{"formula": "InGa₂P₂As", "sg": "P3m1, no. 156", "xc": "PBEsol", "directionally averaged hole effective mass (harmonic mean) [m₀]": 0.123}
{"formula": "Ru2CoNi", "sg": "P2/m", "xc": "LAK", "remark": "doubtful: it includes the strain energy of another functional's geometry", "E_form [eV/atom]": 0.26}
{"formula": "Zn₈S₇Se", "sg": "P3m1, no. 156", "xc": "HSE06@PBE", "theoretical minimum direct energy gap [eV]": 2.754}
{"formula": "W₆Mo", "sg": "Fmmm, no. 69", "case": "+2% biaxial strain parallel to (010), zero out-of-plane strain", "xc": "PBE", "mean density of states in a window of roughly ±0.2 eV centred on E_F [states/eV per atom]": 0.506, "energy difference ΔE with respect to the unstrained lattice [meV per atom]": 26.77, "average of the two in-plane principal stresses (tension taken as positive) [GPa]": 12.66}
{"formula": "WMoCo6", "sg": "P-6m2", "case": "-1% uniaxial strain along [0001]", "xc": "PBE", "average strain perpendicular to the loading direction [%]": 0.241}
{"formula": "GaAl₇N₈", "sg": "P3m1, no. 156", "xc": "MS2", "directionally averaged hole effective mass (harmonic mean) [m₀]": 0.756}
{"formula": "Ga₅AlPSb₅", "sg": "Cm, no. 8", "xc": "PBEsol", "remark": "doubtful: it includes the strain energy of another functional's geometry", "E_form [eV/atom]": -0.12}
{"formula": "YGaAlN₃", "sg": "P3m1, no. 156", "xc": "LDA", "CBM effective mass [m₀]": 0.20}
{"formula": "Ti₅C₂N₃", "sg": "C2/m, no. 12", "case": "(001) biaxial strain, ε = +1%", "xc": "PBEsol", "V/N [Å³ per atom]": 9.7}
{"formula": "AuAg₂Sb₃", "sg": "Fmm2, no. 42", "xc": "PBE", "theoretical band gap [eV]": 0.00}
{"formula": "alpha-quartz SiO₂", "sg": "P3₂21, no. 154", "xc": "BKS (force field)", "minimum optical phonon frequency ω_min at the Γ point (imaginary modes negative) [cm⁻¹]": 168.9}
{"formula": "Si3CO8", "sg": "C2", "case": "+0.75% biaxial strain in the (001) plane", "xc": "PBE0@PBE", "theoretical band gap [eV]": 8.61}
{"formula": "Cu₂InScO₄", "sg": "P3̄m1, no. 164", "xc": "revPBE", "directionally averaged hole effective mass (harmonic mean) [m₀]": 2.813}
{"formula": "MgSiN₂", "sg": "P3m1, no. 156", "case": "+1.5% biaxial strain parallel to (0001), zero out-of-plane strain", "xc": "SevenNet-l3i5 (machine-learned potential)", "energy difference ΔE with respect to the unstrained lattice [meV per atom]": 6.635, "average of the two in-plane principal stresses (tension taken as positive) [GPa]": 6.100}
{"formula": "anti-Ruddlesden–Popper Ca₄As₂O", "experiment": "a = 4.537 Å", "xc": "PBE", "a-axis length [Å]": 4.566, "lattice constant c [Å]": 15.49, "ρ [g/cm^3]": 3.353, "mean nearest-neighbour distance [Å]": 2.585}
{"formula": "Al₂SeS", "sg": "R3m, no. 160", "case": "fixed Ga₂SeS cell", "xc": "SCAN", "theoretical band gap [eV]": 1.35}
{"formula": "Ga₃AlO₆", "sg": "R3, no. 146", "case": "(0001) biaxial strain, ε = +2%", "xc": "LDA", "V/N [Å³ per atom]": 9.6}
{"formula": "ZrSi5C3Ge3", "sg": "Pm", "xc": "revPBE", "theoretical band gap [eV]": 0.00}
{"formula": "GaTe", "case": "sheet", "xc": "HSE06@PBE", "theoretical band gap [eV]": 2.18}
{"formula": "TaVO5", "sg": "Pm", "case": "at 4.5 GPa", "xc": "r2SCAN+rVV10", "remark": "doubtful", "CBM effective mass [m₀]": 1.45}
{"formula": "TlCl", "sg": "Fm3̄m, no. 225", "experiment": "TlCl (Pm-3m): volume 29.68 Å³/atom (diffraction)", "xc": "PET-OMAD-S (machine-learned potential)", "V/N [Å³ per atom]": 31.7}
{"formula": "galena (PbS)", "experiment": "hole mass 0.1 m_e", "xc": "PBE", "directionally averaged hole effective mass (harmonic mean) [m₀]": 0.149}
{"formula": "AgAu₂In", "sg": "F4̄3m, no. 216", "xc": "SevenNet-0 (machine-learned potential)", "V/N [Å³ per atom]": 19.1}
{"formula": "Ta₂O₅", "sg": "Pmmn, no. 59", "experiment": "Ta2O5 (Pmmm): volume 12.73 Å³/atom (diffraction)", "xc": "MACE-MPA-0+D3(BJ) (machine-learned potential)", "remark": "doubtful", "V/N [Å³ per atom]": 14.1}